{"formula": "tetragonal TiBaO₃", "sg": "#99", "lab value": "a = 3.992 Å (perovskite)", "xc": "DFT (PBE)", "lattice parameter a [angstrom]": 3.985, "c lattice constant [angstrom]": 4.202}
{"formula": "ZnBaOS", "sg": "#63", "case": "structure relaxed at the r²SCAN level", "xc": "G₀W₀@r2SCAN", "theoretical E_g (direct) [eV]": 4.19}
{"formula": "LiYF4", "sg": "I41/a", "lab value": "a = 5.168 Å", "xc": "BEEF-vdW", "lattice parameter a [angstrom]": 5.252, "c lattice constant [angstrom]": 10.926}
{"formula": "Cu3SbSe3", "sg": "Pnma", "lab value": "a = 7.987, b = 10.614, c = 6.837 Å (diffraction, on the paper's own axes)", "xc": "PBE0", "lattice parameter a [angstrom]": 8.050, "b [angstrom]": 10.622, "c lattice constant [angstrom]": 6.937}
{"formula": "Ga₂BaSi₂O₈", "sg": "#15", "lab value": "Ga2BaSi2O8 (phase not stated): static permittivity = 7.6 (ceramic, at microwave frequency)", "xc": "revPBE+D3", "static dielectric constant": 8.6}
{"formula": "Ti3GeC2", "sg": "P63/mmc", "xc": "DFT (PBE)", "elastic constant C33 [GPa]": 324, "elastic constant C44 [GPa]": 130, "elastic constant C66 [GPa]": 131}
{"formula": "diamond-cubic Ge", "sg": "Fd-3m", "lab value": "shear modulus = 53 GPa, Young's modulus = 132 GPa, Poisson's ratio = 0.207 (isotropic average of measured elastic constants), C11 = 128.35 GPa (single crystal, 298 K), C12 = 48.26 GPa (diamond, single crystal, 298 K, adiabatic)", "xc": "r2SCAN+rVV10", "aggregate shear modulus [GPa]": 55.5, "orientation-averaged Young's modulus [GPa]": 133, "polycrystalline Poisson's ratio ν": 0.201, "elastic constant C11 [GPa]": 129, "elastic constant C12 [GPa]": 46.8, "elastic constant C13 [GPa]": 46.8}
{"formula": "rock-salt EuS", "sg": "Fm-3m", "lab value": "a = 5.96 Å (NaCl type)", "xc": "LAK", "lattice parameter a [angstrom]": 5.956}
{"formula": "VTbO₄", "sg": "#141", "lab value": "C11 = 240 GPa, C12 = 55 GPa", "xc": "vdW-DF-cx", "aggregate shear modulus [GPa]": 50.3, "orientation-averaged Young's modulus [GPa]": 135, "polycrystalline Poisson's ratio ν": 0.338, "elastic constant C11 [GPa]": 254, "elastic constant C12 [GPa]": 48.9, "elastic constant C13 [GPa]": 84.0}
{"formula": "zircon-type LuPO₄", "sg": "#141", "lab value": "volume = 11.40 Å³/atom (diffraction)", "xc": "BEEF-vdW", "mean atomic volume [Å³/atom]": 11.9}
{"formula": "nine-layer rhombohedral RuBaO₃", "xc": "r2SCAN0", "theoretical VBM–CBM gap [eV]": 1.61}
{"formula": "pyrochlore Ti₂Yb₂O₇", "lab value": "volume = 11.68 Å³/atom (diffraction)", "xc": "r2SCAN0", "mean atomic volume [Å³/atom]": 11.2}
{"formula": "AlB2-type NbB₂", "sg": "#191", "lab value": "formation enthalpy = -59 kcal/mol, or -0.853 eV/atom (298 K)", "xc": "r2SCAN+D3", "formation energy [eV per atom]": -0.78}
{"formula": "chalcopyrite CdGeAs₂", "lab value": "longitudinal speed of sound = 3.78 km/s, Debye temperature = 241 K (calorimetric, specific heat)", "xc": "OFR2", "longitudinal acoustic velocity (v_L) [km s⁻¹]": 4.29, "transverse sound velocity v_t [km s⁻¹]": 2.31, "θ_D [K]": 261}
{"formula": "CsYTe3O8", "sg": "R-3", "xc": "vdW-DF-cx", "formation energy [eV per atom]": -1.78}
{"formula": "thiospinel V₂CuS₄", "xc": "rVV10", "longitudinal acoustic velocity (v_L) [km s⁻¹]": 5.88, "transverse sound velocity v_t [km s⁻¹]": 2.91, "θ_D [K]": 375}
{"formula": "LiIO3", "sg": "P63", "lab value": "a = 5.481 Å", "xc": "DFT (PBEsol)", "lattice parameter a [angstrom]": 5.414, "c lattice constant [angstrom]": 5.086}
{"formula": "wurtzite CdS", "lab value": "shear modulus = 15 GPa (hexagonal, 293 K, polycrystal average from single-crystal data), Young's modulus = 42 GPa (hexagonal, polycrystal, 293 K), Poisson's ratio = 0.364 (isotropic average of measured elastic constants), C11 = 84.3 GPa (wurtzite), C12 = 52.08 GPa (hexagonal, single crystal, 298 K), C13 = 47.9 GPa", "xc": "BLYP", "aggregate shear modulus [GPa]": 17.6, "orientation-averaged Young's modulus [GPa]": 46.9, "polycrystalline Poisson's ratio ν": 0.331, "elastic constant C11 [GPa]": 71.3, "elastic constant C12 [GPa]": 37.2, "elastic constant C13 [GPa]": 29.9}
{"formula": "In₂Na₂GeSe₆", "sg": "#9", "case": "structure relaxed with r2SCAN+rVV10", "lab value": "band gap = 2.47 eV (powder, UV-vis-NIR diffuse reflectance)", "xc": "G₀W₀@r2SCAN", "theoretical E_g (direct) [eV]": 3.00}
{"formula": "KInTe₂O₆", "sg": "#62", "xc": "PBE0", "theoretical VBM–CBM gap [eV]": 5.01}
{"formula": "Cr₂S₃O₁₂", "sg": "#148", "xc": "DFT (r2SCAN)", "theoretical VBM–CBM gap [eV]": 2.94}
{"formula": "GaCr₂C", "sg": "#194", "xc": "vdW-DF-cx", "elastic constant C33 [GPa]": 345, "elastic constant C44 [GPa]": 141, "elastic constant C66 [GPa]": 126}
{"formula": "AuYGe", "sg": "#186", "lab value": "volume = 20.52 Å³/atom (diffraction)", "xc": "DFT (r2SCAN)", "mean atomic volume [Å³/atom]": 20.9}
{"formula": "C15 Pt₂La", "sg": "#227", "lab value": "a = 7.755 Å (diffraction)", "xc": "MS2", "lattice parameter a [angstrom]": 7.742}